DFT results

zinc-blende GaAs (F-43m), -3% biaxial strain in the (001) plane, other dimensions held by DFT (PBEsol) -> strain energy 23.36 meV per atom, avg. in-plane stress (+ = tension) -5.591 GPa
MgKP (P4/nmm) by revTPSS -> conduction-band effective mass 0.21 m0
wurtzite zinc oxide, at 8 GPa by B3LYP -> calculated lowest direct bandgap 3.015 eV; vs lab value: ZnO (wurtzite, P63mc) at ambient pressure: band gap 3.37 eV (bulk)
rock salt calcium selenide, at 1 GPa by PBEsol+D3 -> calculated lowest direct bandgap 3.003 eV; vs lab value: CaSe (NaCl structure, Fm-3m) at ambient pressure: smallest direct gap 4.9 eV (2 K, at X)
LiI (Fm-3m), +0.75% biaxial strain in the (001) plane by DFT (PBE) -> calculated bandgap 4.3 eV; vs lab value: unstrained LiI (Fm-3m): band gap 6.0 eV
face-centered cubic platinum by DFT (PBEsol) -> compression modulus 291 GPa; vs lab value: bulk modulus 279 GPa
GaScYN3 (P3m1) by DFT (PBEsol) -> mean atomic volume 12 A^3/atom
cubic lithium antimonide, +1.6% strain along [110], no Poisson relaxation by DFT (PBEsol) (remark: doubtful) -> conduction-band effective mass 0.37 m0
InCu2Au (P-3m1) by DFT (PBEsol) -> compression modulus 116 GPa
GaPdLi2 (F-43m) by DFT (PBEsol) (remark: without LO-TO splitting) -> highest-frequency Γ mode without LO–TO splitting 425 cm⁻¹
Ga2RuLi (Fm-3m) by DFT (PBEsol) -> second-order elastic constant C44 95.68 GPa, ν (Hill average) 0.338
gamma-CuBr (F-43m), at 1 GPa by DFT (PBEsol) -> ν (Hill average) 0.405, longitudinal acoustic velocity (polycrystalline average) 3.709 km/s, polycrystalline shear wave velocity 1.480 km/s, ΘD (elastic) 179.6 K; vs lab value: CuBr (F-43m) at ambient pressure: longitudinal speed of sound 3.33 km/s (single crystal, low temperature, resonant Brillouin scattering), Debye temperature 207 K (300 K)
ordered Mg0.5Hg0.5S (P-4m2) by HSE06@PBE -> calculated bandgap 2.1 eV
CrB-type tantalum monoboride by DFT (PBEsol) -> mean atomic volume 11 A^3/atom; vs lab value: volume 11.21 Å³/atom (diffraction)
InB3N4 (P-43m) by r2SCAN meta-GGA -> shear modulus (VRH average) 147.3 GPa, VRH Young's modulus 375.9 GPa, second-order elastic constant C11 466.7 GPa, second-order elastic constant C12 186.1 GPa, second-order elastic constant C44 152.2 GPa
Ag2Mo (Immm) by PET-OMat-S (machine-learned potential) -> enthalpy of formation 0.6 eV atom⁻¹